First-principles data

According to rSCAN, a free-standing 2D crystal of rhombohedral GeSe (1 layer) (remark: doubtful) has an ionization energy of 5.95 eV. In experiments on GeSe (orthorhombic (GeS-type, Pnma)), the ionisation energy is 5.47 eV (photoemission).

According to r²SCAN, a sheet of WMoTe4 (Pmma) (2 layers) has an ionization energy of 4.86 eV.